Calculated properties

## RbK2ReO4 (space group I-4)
HISS results
calculated band gap: 4.15 eV

## cubic CdIrNiPb (space group F$\bar{4}$3m)
HSE06 hybrid DFT results
density of states within about 0.2 eV of the Fermi level: 0.508 states/eV per atom
mean Fermi velocity: 6.673 10⁵ m/s

## orthorhombic Ta$_{2}$FeCoNi$_{4}$ (space group Cmmm)
r2SCAN meta-GGA results
lowest optical phonon at the zone centre (negative if imaginary): 88.57 cm⁻¹

## monoclinic Ta$_{4}$NiIr$_{7}$ (space group C2/m), +1% biaxial strain in the (001) plane
DFT (PBEsol) results
lowest optical phonon at the zone centre (negative if imaginary): 64.74 cm⁻¹

## trigonal In$_{2}$NAs (space group P3m1), -1.5% biaxial strain in the (10-10) plane
rSCAN results
density of states within about 0.2 eV of the Fermi level: 0.143 states/eV per atom

## cubic Al$_{4}$SbBi$_{3}$ (space group P$\bar{4}$3m)
DFT (PBEsol) results
formation energy: 0.05 eV/atom

## tetragonal plumbic oxide (space group I4$_{1}$/amd)
PET-MAD-S 1.6 (machine-learned potential) results
volume: 16.1 Å³/atom
expt.: PbO2 (P42/mnm): volume 13.87 Å³/atom (diffraction)

## CuBC4N4 (space group P-43m), -2.4% biaxial strain in the (111) plane
HSE06 hybrid DFT results
calculated band gap: 4.79 eV

## orthorhombic Sc$_{3}$Se (space group Cmcm)
DFT (PBEsol) results
density of states within about 0.2 eV of the Fermi level: 1.030 states/eV per atom
shear modulus (Hill average): 44.64 GPa
Young's modulus (Hill average): 111.7 GPa
Poisson's ratio (Hill average): 0.251
longitudinal speed of sound in a polycrystal: 5.570 km/s
transverse speed of sound in a polycrystal: 3.213 km/s

## cubic MnCu$_{2}$Ga (space group Fm$\bar{3}$m)
DFT-LDA results
calculated band gap: 0.00 eV

## tetragonal Cs$_{2}$SrMnI$_{5}$Br (space group I4mm)
r2SCAN+rVV10 results
remark: doubtful: the cell and its end members may not have kept one structure
energy of mixing from Cs2SrMnBr6 and Cs2SrMnI6 in the Fm-3m structure: 2.966 meV/atom

## half-Heusler TaIrGe, +2.4% biaxial strain in the (110) plane, other dimensions held
HSE06 hybrid DFT results
calculated smallest direct gap: 2.275 eV